{"formula": "Mn2Fe2Co(010)", "sg": "Cm", "case": "3.6 Å thick layer", "xc": "DFT (PBEsol)", "remark": "doubtful", "avg. NN distance rNN [Å]": 2.353, "separation of the film's two opposite outermost atomic planes [Å]": 2.769, "minimum distance between any two atoms [Å]": 2.291}
{"formula": "β-silver telluride(001)", "case": "3.8 Å thick layer", "xc": "HSE06 hybrid DFT", "EA [eV]": 3.47}
{"formula": "ordered Sn0.0625Ge0.9375", "sg": "Cm", "xc": "r2SCAN meta-GGA", "electronic density of states near the Fermi level (within about 0.4 eV) [states/eV per atom]": 0.049}
{"formula": "Ru2Cu3Al5", "sg": "P4/mmm", "case": "point defect Zn_Al (next to 6 Al and 8 Ru), 1 of 20 replaced", "xc": "DFT-LDA", "remark": "doubtful: it includes the strain energy of another functional's geometry", "substitution energy E_sub [eV]": 1.55}
{"formula": "ordered Hf0.5Zr0.5Si", "case": "slab model of the (010) surface, thickness: approx. 11 Å, indexing: ordered cell, substitution: Ta for outermost Zr", "xc": "r2SCAN meta-GGA", "E_vac − EF [eV]": 4.47}
{"formula": "Cu3Al4(100)", "sg": "C2/m", "case": "4.4 Å thick layer", "xc": "DFT (PBE)", "E_vac − EF [eV]": 4.31}
{"formula": "antifluorite lithium oxide(111)", "case": "13.2 Å thick layer", "xc": "MS2", "calculated VBM–CBM gap [eV]": 3.16, "lab value": "bulk Li2O (Fm-3m): band gap 8.0 eV"}
{"formula": "double perovskite Ba2CaMoO6", "xc": "PET-OMAD-S (machine-learned potential)", "average volume per atom [A^3/atom]": 14.5, "lab value": "volume 14.71 Å³/atom (diffraction)"}
{"formula": "HfTi2ZrS8", "sg": "P2/m", "case": "point defect Hf_Ti^0 (site 1 of 2), 24-atom simulation cell, with respect to the elemental phases", "xc": "DFT (PBE)", "remark": "doubtful: it includes the strain energy of another functional's geometry", "formation energy E_f [eV]": -0.68}
{"formula": "aluminum antimonide", "case": "point defect Sb_Al^0, 32-site supercell, μ_Al at the Al-rich limit", "xc": "PBE+D4", "remark": "doubtful: it includes the strain energy of another functional's geometry", "formation energy E_f [eV]": 2.01}
{"formula": "rutile TiO2", "sg": "P42/mnm", "case": "(001) surface, 14.6 Å film", "xc": "r2SCAN meta-GGA", "calculated VBM–CBM gap [eV]": 2.60, "lab value": "bulk TiO2 (rutile, P42/mnm): band gap 3.0 eV"}
{"formula": "ordered Hf0.5Zr0.5O2(100)", "sg": "Pmmn", "case": "7.1 Å thick layer", "xc": "LAK", "remark": "doubtful: it includes the strain energy of another functional's geometry", "γ_surf [J/m^2]": 1.26}
{"formula": "4H-tin disulfide", "case": "freestanding sheet, 4 ML", "xc": "PBE+D3(BJ)", "avg. NN distance rNN [Å]": 2.582, "thickness between the outermost atoms [Å]": 20.50, "average interlayer distance d [Å]": 5.847}
{"formula": "In2AlAs3", "sg": "I-4m2", "case": "(100) surface, 4.3 Å film", "xc": "DFT (PBE)", "ionisation energy [eV]": 5.18}
{"formula": "BaSrMgTeO6", "sg": "F-43m", "case": "point defect N_O, dopant: N, 16.7%", "xc": "PBEsol0", "remark": "doubtful", "calculated largest Eg near the Fermi energy [eV]": 1.652}
{"formula": "Ga3P3H2", "sg": "R3m", "case": "freestanding sheet, 1-layer slab", "xc": "PBE+D3(BJ)", "remark": "doubtful", "EA [eV]": 2.18}
{"formula": "WTaSe3Te", "sg": "P3m1", "case": "point defect Sb_W, 1 of 4 replaced", "xc": "rev-vdW-DF2", "substitution energy E_sub [eV]": 3.08}
{"formula": "Ti4CN3(110)", "sg": "P4/mmm", "case": "4.3 Å thick layer", "xc": "DFT (PBE)", "γ_surf [J/m^2]": 1.43}
{"formula": "orthorhombic sodium tetrafluoroborate(001)", "case": "13.8 Å thick layer", "xc": "HSE06@PBE", "ionisation energy [eV]": 11.10}
{"formula": "ordered Cd0.75Zn0.25Se", "sg": "P-43m", "case": "point defect Ga_Zn, 1 of 4 replaced", "xc": "DFT (PBE)", "calculated largest Eg near the Fermi energy [eV]": 0.481, "calculated ε(lowest unoccupied) − ε(highest occupied) [eV]": 0.000}
{"formula": "BiSbSeTe2", "case": "point defect V_Te^0 (next to 3 Sb) in a sheet, supercell of 35 atoms", "xc": "DFT (PBE)", "thickness between the outermost atoms [Å]": 7.171, "average displacement of first-nearest-neighbor atoms away from the defect site [Å]": -0.056, "largest displacement of a host atom [Å]": 0.133}
{"formula": "LaCoSi(100)", "sg": "P4/nmm", "case": "8.0 Å thick layer", "xc": "optB86b-vdW", "remark": "doubtful: it includes the strain energy of another functional's geometry", "γ_surf [J/m^2]": 1.37}
{"formula": "Cd5S2Se2Te", "sg": "I-4m2", "xc": "DFT (PBEsol)", "lowest Γ-point phonon frequency excluding acoustic modes (imaginary reported as negative) [cm^-1]": 29.08}
{"formula": "Bi2SeTe2", "sg": "R3m", "xc": "DFT-LDA", "calculated min. direct gap [eV]": 0.304, "lab value": "Bi2SeTe2 (R-3m): band gap 0.3 eV (n-type)"}